First-principles data

According to PBE, Ca3PbF8 (Cmmm) (-3% biaxial strain in the (001) plane) has a cell volume per atom of 14.5 Å3/atom. At the PBE level, paraelectric lithium metaniobate (#167) (+0.5% biaxial strain in the (0001) plane) shows a cell volume per atom of 10.9 Å3/atom. Measurements on unstrained LiNbO3 (R-3c) find a volume of 10.29 Å³/atom (diffraction). At the PBE level, scandium orthoniobate (#115) shows a cell volume per atom of 10.9 Å3/atom. At the PW91 level, CGeNbSi (#160) shows a cell volume per atom of 17.1 Å3/atom.